{"formula": "NaSi2N3", "sg": "Cmc2_1", "case": "gap: HSE06, wavelength: 589, thickness: 500", "xc": "r2SCAN+rVV10 with independent particles and HSE06's gap, at 589 nm", "n at 589 nm (for ħω < direct E_g)": 1.96, "birefringence at 589 nm (if below the direct band gap)": 0.057}
{"formula": "TmHO", "sg": "F-43m", "xc": "r2SCAN meta-GGA", "density [g/cm^3]": 8.97, "E_compound − E_competing phases [meV atom⁻¹]": -27}
{"formula": "Li3Mg2Cu3Ge2Si", "sg": "Imm2", "xc": "r2SCAN+rVV10", "average volume per atom [Å³/atom]": 14.2}
{"formula": "Ti4Si2N7", "sg": "P-3m1", "xc": "r2SCAN meta-GGA", "average volume per atom [Å³/atom]": 10.0}
{"formula": "CsGeH3", "sg": "P2_1/m", "case": "(010)-oriented surface", "xc": "r2SCAN+rVV10", "surface energy σ [J m-2]": 0.21}
{"formula": "Ge2WN4", "sg": "P6_3/mmc", "xc": "r2SCAN meta-GGA", "heat of formation [eV/atom]": -0.35}
{"formula": "Mg3MnO4", "sg": "R-3m", "case": "temperature: 300, mass of: Mn, mass: 24.3", "xc": "Boltzmann equation in r2SCAN+U, with Mn's mass set to 24.3", "remark": "without scattering by spins", "κ_ph along b (300 K, Peierls–Boltzmann equation, r²SCAN+U, mass substitution on one element) [W/m-K]": 29.44, "κ_ph ∥ c (300 K, phonon BTE, r2SCAN+U, mass of one atomic species changed) [W/m-K]": 27.27}
{"formula": "Ti6HgB8C", "sg": "R3m", "xc": "r2SCAN meta-GGA", "r2SCAN square-wire resistivity ρ (w = 8 nm, T = 300 K) [micro-ohm cm]": 21.3}
{"formula": "InGaAl2Bi3As", "sg": "Cm", "xc": "Meep, on r2SCAN", "extinction ratio of the wire grid at 365 nm [dB]": 56.8, "transmittance of the wire-grid polariser at a wavelength of 365 nm [%]": 59}
{"formula": "GeF4 (tetrafluorogermane)", "sg": "Cmce", "xc": "optB86b-vdW", "heat of formation [eV/atom]": -2.41}
{"formula": "PtSnSe", "sg": "Pbca", "xc": "r2SCAN+rVV10", "magnetization M [Bohr magnetons per atom]": 0.00}
{"formula": "NbBO4", "sg": "I4_1/amd", "case": "gap: HSE06, wavelength: 400, thickness: 500", "xc": "r2SCAN with independent particles and HSE06's gap, at long wavelengths", "long-wavelength refractive index (IPA)": 2.23, "zero-frequency birefringence at the independent-particle level": 0.075}
{"formula": "Ag4MgBeSi2Se8", "sg": "P-4", "xc": "r2SCAN meta-GGA", "density [g/cm^3]": 5.05, "E_compound − E_competing phases [meV atom⁻¹]": 22, "cohesion energy [eV/atom]": 3.46}
{"formula": "GaAl2N3", "sg": "P6_3mc", "xc": "HSE06 hybrid DFT", "calculated bandgap [eV]": 4.59, "experiment": "GaAl2N3 (alloy, P63mc): band gap = 4.87 eV (film, optical transmittance and reflectance)"}
{"formula": "TaMo8Fe", "sg": "P4/m", "case": "(110)-oriented surface", "xc": "r2SCAN meta-GGA", "surface energy σ [J m-2]": 3.24}
{"formula": "ZnCN2", "sg": "I-4m2", "xc": "B3LYP", "calculated bandgap [eV]": 4.52, "experiment": "ZnCN2 (I-42d): band gap = 4.32 eV (indirect gap)"}
{"formula": "KMg2SbP", "sg": "P4/nmm", "xc": "rev-vdW-DF2", "heat of formation [eV/atom]": -0.53}
{"formula": "Sr2PrY2As4Br", "sg": "R-3m", "xc": "r2SCAN+rVV10", "remark": "4f levels left out", "calculated bandgap [eV]": 0.05}
{"formula": "Sr6Sn2NH", "sg": "Fm-3m", "xc": "r2SCAN meta-GGA", "magnetization M [Bohr magnetons per atom]": 0.00}
{"formula": "CeMnO3", "sg": "Pnma", "case": "(021) surface", "xc": "r2SCAN meta-GGA", "surface energy σ [J m-2]": 1.21}
{"formula": "VWO4", "sg": "P-1", "xc": "HSEsol", "maximum magnetic moment on an individual atom [Bohr magnetons]": 1.46, "magnetic polarization J [T]": 0.00, "magnetic energy difference ΔE = E_other − E_FM (lowest-energy other order) [meV per magnetic atom]": -4}
{"formula": "Be3CoS4", "sg": "Pmn2_1", "case": "temperature: 300", "xc": "r2SCAN meta-GGA", "relative weight of four-phonon processes in the scattering of heat-conducting phonons at 300 K (r2SCAN Boltzmann transport) [%]": 4.4, "MFP below which phonons contribute 50% of κ_lat at 300 K (r²SCAN, BTE) [nm]": 214.0}
{"formula": "Be2PF", "sg": "R-3m", "xc": "r2SCAN+rVV10", "average volume per atom [Å³/atom]": 12.9}
{"formula": "Pt5Zn4Ga", "sg": "Pmmm", "case": "spin-orbit: if heavy", "xc": "Ziman's formula (on r2SCAN's electron-phonon coupling, with PBEsol's spin-orbit correction)", "(1/ρ)(dρ/dT) of the phonon-limited resistivity at 300 K in r2SCAN with any SOC correction [% per K]": 0.346}
{"formula": "Al2BiSb", "sg": "R3m", "xc": "r2SCAN+rVV10", "magnetization M [Bohr magnetons per atom]": 0.00}
{"formula": "La2YAlTe6", "sg": "Cmc2_1", "case": "temperature: 900, bands: hse06, carriers: holes, doping: 19", "xc": "strained cells' stresses (r2SCAN+rVV10)", "input longitudinal modulus for the AMSET calculation [GPa]": 65}
{"formula": "V6ReFe3", "sg": "R-3m", "case": "(10-11) surface", "xc": "r2SCAN meta-GGA", "surface energy σ [J m-2]": 2.89}
{"formula": "Cs2NaCdBiTe", "sg": "Pmc2_1", "xc": "HSE06 with spin-orbit coupling", "spin splitting at the bottom of the conduction band with the HSE06 hybrid functional [meV]": 163, "coefficient of the k-linear term in the conduction-band-edge spin splitting calculated with HSE06 [eV Å]": 2.94, "HSE06 Rashba fraction of the CBM spin texture [%]": 72, "proportion of conduction band edge spin polarization along one axis, HSE06 hybrid functional [%]": 95, "overall weight of one spin axis in the CB-edge spin texture with the HSE06 hybrid functional [%]": 94, "valence-band-edge valley splitting calculated with HSE06 [meV]": 0.000}
{"formula": "MnSi2CN2", "sg": "P63mc", "xc": "r2SCAN meta-GGA", "maximum magnetic moment on an individual atom [Bohr magnetons]": 3.79, "magnetic polarization J [T]": 0.00, "magnetic energy difference ΔE = E_other − E_FM (lowest-energy other order) [meV per magnetic atom]": -255.6}
{"formula": "SrPb4Se5", "sg": "P4/mmm", "xc": "r2SCAN+rVV10", "bulk modulus B_0 [GPa]": 53}
{"formula": "YTaB4", "sg": "P6/mmm", "case": "spin-orbit: if heavy", "xc": "Ziman's formula (on r2SCAN's electron-phonon coupling, with PBEsol's spin-orbit correction)", "(1/ρ)(dρ/dT) of the phonon-limited resistivity at 300 K in r2SCAN with any SOC correction [% per K]": 0.501}
{"formula": "GaAlTeO6", "sg": "P4_2nm", "xc": "r2SCAN with the gap of HSE06, with independent particles", "largest principal refractive index in the long-wavelength limit": 1.94, "effective single-oscillator energy [eV]": 11.1}